Computed values

Crystal, Space group, experiment, Theory, Elastic constant C33 [GPa], Elastic constant C44 [GPa], Elastic constant C66 [GPa]
CaB3O3(OH)5·4H2O, P21/c, -, DFT-PBEsol, 65.2, 23.9, 19.6
rhombohedral bismuth telluride, R3̄m, "C33 47.68 GPa (single crystal, 300 K, sound velocity), C44 25 GPa (Brillouin scattering near the c axis), C66 23.35 GPa (single crystal, 300 K, sound velocity)", r2SCAN+D4, 27.7, 16.3, 24.7
chalcopyrite CuInSe2, I-42d, -, rev-vdW-DF2, 73.3, 29.2, 29.3
GaNTi₂, P6₃/mmc, -, SCAN, 305, 132, 122